DFT results

Compound  Symmetry  Case  Theory  Remark  Result  expt.
Cl₆NbRb  #148  under 8 GPa pressure  DFT-r2SCAN  -  calculated bandgap energy 2.22 eV  -
AlO₆Sr₂Zr  #225  -  DFT-PBEsol  -  lowest zone-center optical phonon frequency (negative if imaginary) 42.75 cm-1; electron-phonon coupling constant λ 0.153; conduction-electron mean free path at 300 K 6.607 nm  -
B₂BiFeO₆  #148  in the YFeB₂O₆ lattice  PBEsol+SOC  -  largest atomic spin magnetic moment 4.021 μB; largest absolute orbital contribution to an atom's magnetic moment 0.020 μB  -
Al₃Hf₂Nb₂  #191  -  BLYP  -  calculated bandgap energy 0.00 eV  -
RbTaF3  Pm-3m  -1.5% biaxial strain in the (001) plane  DFT-PBEsol  -  calculated bandgap energy 0.00 eV  -
hexagonal Fe₃Sn  -  +1.2% equibiaxial strain in (0001)  DFT-PBEsol  -  net spin moment 1.67 μB/atom  unstrained Fe3Sn (P63/mmc): saturation moment per atom 1.7 μB (single crystal, 2 K, SQUID magnetometry)
Cs4BaSr3Bi4  I-42m  -1.6% biaxial strain in the (001) plane  DFT-PBEsol  -  V/N 48.6 A^3/atom  -
Sc5Al3N8  Immm  -  r²SCAN+D3(BJ)-ATM  -  calculated direct gap E_g,dir 0.854 eV  -
InBiO2  R-3m  -  MACE-MPA-0 (machine-learned potential)  -  V/N 17.2 A^3/atom  -
AlIrRuTa  #47  -  DFT (LDA)  -  DOS near E_F (about ±0.2 eV) 0.497 states/eV per atom; avg. Fermi velocity v_F 4.802 10⁵ m/s  -
As₂BrCa₄I  #166  sheared by +1.5% between the [11-20] and [1-100] axes  DFT-r2SCAN  -  average nearest-neighbor distance 2.995 Å; minimum first-shell distance around I 3.388 Å; largest I–ligand distance in the first coordination shell 3.413 Å  -
GeSi₃  #148  +1% equibiaxial strain in (0001)  DFT-PBEsol  -  calculated bandgap energy 0.00 eV  -
InSb-IV  #63  uniaxial strain ε = -1.2% along [001]  DFT-HSE06  -  calculated bandgap energy 0.00 eV  unstrained InSb (sphalerite, F-43m): band gap 0.18 eV (at Γ)
Mg3CdTe4  P-43m  -1.5% uniaxial strain along [111]  DD-r²SCANH  -  calculated direct gap E_g,dir 3.132 eV  Mg3CdTe4 (alloy, F-43m): band gap 2.8 eV (film)
Cs₂PtS₂  #71  -  MACE-MPA-0+D3(BJ) (machine-learned potential)  without LO-TO splitting  ω_max(Γ) 327 cm-1  -
WTiSi3C5  P3m1  -1.6% uniaxial strain along [11-20]  r²SCAN+D3(BJ)-ATM+SOC  -  V/N 11.2 A^3/atom  -
Li2Bi2O2SSe  P4mm  -  RPA@r²SCAN  -  ΔH_f -1.24 eV atom⁻¹  -
F₆PdTl₂  #225  -  DFT-r2SCAN  doubtful: two programs disagree under PBEsol  static dielectric constant ε_0 12.5  -
Tl2Ga2S3Te  P3m1  at 2 GPa  MACE-MPA-0+D3(BJ) (machine-learned potential)  -  V/N 25.5 A^3/atom  -
RbBaAs  P63/mmc  -  optPBE-vdW  doubtful  CBM effective mass 0.19 mₑ  -
chalcopyrite-type CuN₂P  -  -1.6% equibiaxial strain in (110)  CAM-B3LYP  -  calculated direct gap E_g,dir 6.933 eV  -
HfPd2Mn  I4/mmm  -  DFT-r2SCAN  doubtful: differences from other cells or methods may come from unequal k-meshes, smearings or other settings  lowest zone-center optical phonon frequency (negative if imaginary) 116.4 cm-1  -
ClGa  #63  uniaxial strain ε = +0.8% along [001]  optB88-vdW  doubtful: the pseudopotential, basis or grid may have caused an error; without LO-TO splitting  ω_max(Γ) 300 cm-1  -
TiW  #139  -  DFT-r2SCAN  -  V/N 16.1 A^3/atom  -